Er2MgTe4 (Fd-3m) by GGA-PBE → calculated density 5.90 g/cm^3, formation energy ΔEcp relative to the most competing phases 14 meV per atom
Ba2AuO2Cl (R-3m) by r2SCAN+rVV10 → cell volume per atom 25.5 Å^3/atom
LuCo3Si2 (P6/mmm) by GGA-PBE → net spin moment 0.00 Bohr magnetons per atom
KAgF2 (I4_1/amd) by r2SCAN+rVV10 → cell volume per atom 16.3 Å^3/atom
half-Heusler TiNiSi by GGA-PBE → calculated density 5.15 g/cm^3, cohesive energy 5.63 eV per atom
KLiNb2O6 (P-3) by r2SCAN+rVV10 → calculated density 3.70 g/cm^3, cohesive energy 6.06 eV per atom
Tl3TaS4 (P-43m) by r2SCAN+rVV10 → net spin moment 0.00 Bohr magnetons per atom
Mn2Fe2B (Pbcm) by r²SCAN → calculated density 6.94 g/cm^3, cohesive energy 4.45 eV per atom, DOS at the Fermi level 0.667 per eV per atom
Cs3AuO2 (Ibam) by HSE → computed smallest direct band-gap energy Eg,dir 2.72 eV
Cs3Bi (Cmcm) by GGA-PBE → calculated density 3.89 g/cm^3, formation energy ΔEcp relative to the most competing phases 137 meV per atom, cohesive energy 1.39 eV per atom, DOS at the Fermi level 0.33 per eV per atom; vs observed: Cs3Bi (cubic, Fd-3m): density 5.01 g/cm³ (calculated density)
SiO2 (I-4) by r²SCAN → enthalpy of formation -2.89 eV per atom; vs observed: SiO2 (α): formation enthalpy -910.86 kJ/mol (298 K)
K2Cu2TiS4 (C222) by r2SCAN+rVV10 → calculated density 3.30 g/cm^3, cohesive energy 4.28 eV per atom
cubic NaTaO3 (Pm-3m) by GGA-PBE → enthalpy of formation -2.63 eV per atom; vs observed: NaTaO3 (orthorhombic perovskite, Pnma): formation enthalpy -1378 kJ/mol (powder, 298 K, oxide melt solution calorimetry with thermochemical cycle)
Na2MoF6 (P-31m) by r2SCAN+U → enthalpy of formation -2.92 eV per atom
ZrCoZnAl4 (P4/mmm) by r²SCAN → cell volume per atom 15.7 Å^3/atom
KBiZrS4 (Pmma) by r2SCAN+rVV10 → calculated density 3.88 g/cm^3, formation energy ΔEcp relative to the most competing phases 7 meV per atom, cohesive energy 4.41 eV per atom